DFT results

hexagonal intermetallic TaAu5 (P-62m, #189)
functional: HSE
calculated E_gap: 0.00 eV

monoclinic francium gallium sulfide FrGaS2 (C2/c, #15)
functional: GGA-PBEsol
static dielectric constant ε0: 8.8

monoclinic SrCaAl2Si2O8F2 (C2, #5), (010)-plane biaxial strain: -0.75%
functional: PBE0
calculated direct gap Eg,dir: 7.969 eV

trigonal ordered AlAs0.25Sb0.75 (P3m1, #156)
functional: PET-OMAD-S (machine-learned potential)
stiffness matrix element C44: 24.89 GPa
νH: 0.272
theoretical Vickers hardness (Hv, empirical model): 4.404 GPa
polycrystalline longitudinal sound velocity: 4.744 km s⁻¹
polycrystalline shear wave velocity: 2.655 km s⁻¹
ΘD (elastic): 291.5 K

hexagonal ordered Ge0.75Sn0.25 (P-6m2, #187)
functional: GGA-PBEsol
formation energy: 0.05 eV per atom

V5Al (Cmmm), on the lattice of Nb5Al
functional: HSE
lowest Γ-point phonon frequency excluding acoustic modes (imaginary reported as negative): -102.3 cm^-1

orthorhombic intermetallic CaZnGa2Al (F222, #22)
functional: PET-MAD-S 1.6 (machine-learned potential)
maximum zone-centre vibrational frequency of the computational cell: 292.5 cm^-1

cubic ordered PdIn0.5Al0.5 (Fm-3m, #225)
functional: SCAN
DOS within ~0.2 eV of EF: 0.301 states/eV per atom
average band velocity magnitude at EF: 11.27 10⁵ m/s

triclinic SrCuAgGeS3Se (P1, #1)
functional: WC
remark: doubtful: it includes the strain energy of another functional's geometry
formation energy: -0.75 eV per atom

monoclinic ordered Zr0.5Ti0.5Te2 (C2/m, #12), under 3 GPa
functional: r2SCAN+D3(BJ)
remark: without LO-TO splitting
highest phonon wavenumber at q = 0 (without LO–TO splitting): 267 cm^-1

trigonal barium strontium telluride BaSr2Te3 (P-3m1, #164)
functional: r2SCAN50
calculated direct gap Eg,dir: 5.237 eV

K4ZnSb2 (R-3m), -2% biaxial strain in the (10-10) plane
functional: r²SCAN
cell length a: 6.031 Å
c lattice constant: 28.24 Å
ρ: 2.651 g cm⁻³
average distance from each atom to its closest neighbor: 3.075 Å
shortest Zn nearest-neighbour distance: 2.457 Å
maximum first-shell Zn–neighbour separation r_max: 2.457 Å

cubic tungsten nitride WN2 (Fd-3m, #227)
functional: PET-OMAD-S (machine-learned potential)
lowest Γ-point phonon frequency excluding acoustic modes (imaginary reported as negative): 53.46 cm^-1

tetragonal TiNbCN (P4mm, #99)
functional: r²SCAN
cell length a: 3.095 Å
c lattice constant: 8.728 Å
ρ: 6.624 g cm⁻³
average distance from each atom to its closest neighbor: 2.160 Å

cubic intermetallic LaCu4Pd (F-43m, #216)
functional: HSE
bulk elastic modulus: 100 GPa

trigonal GeZr4S3Se7 (P3m1, #156)
functional: SevenNet-l3i5+D3(BJ) (machine-learned potential)
formation energy: -1.18 eV per atom

beta-Ge3N4 (P63/m), +1.2% shear strain between [1-100] and [11-20]
functional: EV93
average electronic part of the relative permittivity: 4.791
directionally averaged long-wavelength refractive index: 2.189
lab value: unstrained Ge3N4 (Fd-3m): refractive index 2.4 (Brillouin scattering combined with laser ultrasonics)

tetragonal ordered InP0.8Sb0.2 (I-4m2, #119), (001)-plane biaxial strain: -1%
functional: r²SCAN
mean atomic volume: 27.2 Å3/atom

Ti7Au (P4/mmm)
functional: PET-OMAD-S (machine-learned potential)
remark: doubtful: it relaxed to a cell whose proportions differ from the given one's by over 8%
mean atomic volume: 16.4 Å3/atom

monoclinic Zn2Y2Cu2As3P (Cm, #8)
functional: GGA-PBEsol
bulk elastic modulus: 92 GPa

Ta2CuAl3 (R-3m)
functional: mBEEF
calculated E_gap: 0.00 eV

tetragonal aluminum arsenide AlAs (P42/mnm, #136)
functional: HSE
calculated direct gap Eg,dir: 2.304 eV
lab value: AlAs (F-43m): smallest direct gap 3.13 eV (Γ point)

TaNi3 (Fmmm)
functional: BEEF-vdW
mean atomic volume: 12.5 Å3/atom
lab value: TaNi3 (Pmmn): volume 12.22 Å³/atom (diffraction)

Mg2PbZnSe4 (I-42m)
functional: PET-MAD-S 1.6+D3(BJ) (machine-learned potential)
stiffness matrix element C11: 64.29 GPa
stiffness matrix element C12: 39.16 GPa
stiffness matrix element C13: 40.11 GPa
stiffness matrix element C33: 38.43 GPa
stiffness matrix element C44: 11.57 GPa